First-principles data

| formula | symmetry | system | theory | remark | result | expt. |
|---|---|---|---|---|---|---|
| ordered WS1.5Se0.5 | P21/m, no. 11 | - | TPSS | - | calculated lowest direct band-gap energy E_dir 1.363 eV | - |
| PtNiAl3 | Cm | neutral N interstitial, under -0.5% of biaxial strain in the (11-20) plane, 30-atom cell, from the pure elements | PET-MAD-S 1.6 (machine-learned potential) | - | E_f 0.11 eV | - |
| CaCH2O3Cl | C2/m, no. 12 | neutral interstitial Li (Li_i), 32-atom cell, from the pure elements | DFT (PBEsol) | - | E_f -0.40 eV | - |
| rock-salt CaSe | Fm-3m | (110) surface, 4.2 Å film | HSE06 hybrid DFT | - | calculated lowest direct band-gap energy E_dir 3.322 eV | bulk CaSe (Fm-3m): smallest direct gap = 4.9 eV |
| gamma-CuBr | F-43m | - | optB88-vdW | - | calculated widest band gap in the vicinity of the Fermi level 0.891 eV; calculated electronic gap between occupied and empty levels 0.891 eV | band gap = 3.08 eV (direct) |
| zinc metatitanate | Pna21, no. 33 | (010) surface plane, 7.6 Å film | DFT (PBE) | - | calculated E_gap 2.92 eV | bulk ZnTiO3 (R-3): band gap = 3.06 eV |
| chalcopyrite copper indium disulfide | I-42d, no. 122 | - | DFT (PBEsol) | - | V/N 20.8 A^3/atom | volume = 21.04 Å³/atom (diffraction) |
| RuNiGeSi | P21, no. 4 | (001) surface plane, 4.7 Å film | DFT (PBE) | doubtful: it includes the strain energy of another functional's geometry | specific surface energy 1.49 J m⁻² | - |
| ordered CdS0.5Se0.5 | P3m1, no. 156 | Te incorporated on the Se sublattice (Te_Se) (site 1 of 3), 1 in 9 | MACE-MPA-0 (machine-learned potential) | - | substitutional energy 0.51 eV | - |
| chromium(III) oxide chloride | Pmmn, no. 59 | neutral O vacancy (V_O), 24-atom cell | r2SCAN meta-GGA | - | cell spin magnetic moment 24 μB; largest on-site spin moment 2.954 μB | - |
| indium monobismuthide | - | (100)-oriented slab, about 10 Å thick, with Sb for the outermost Bi | LDA (VWN) | - | density of electronic states g(E) within roughly 0.2 eV on either side of the Fermi level 0.359 states/eV per atom | - |
| argentic fluoride | P21/c, no. 14 | 2D sheet, 2 layers | PBE+D3(BJ) | - | density of electronic states g(E) within roughly 0.2 eV on either side of the Fermi level 0.630 states/eV per atom | - |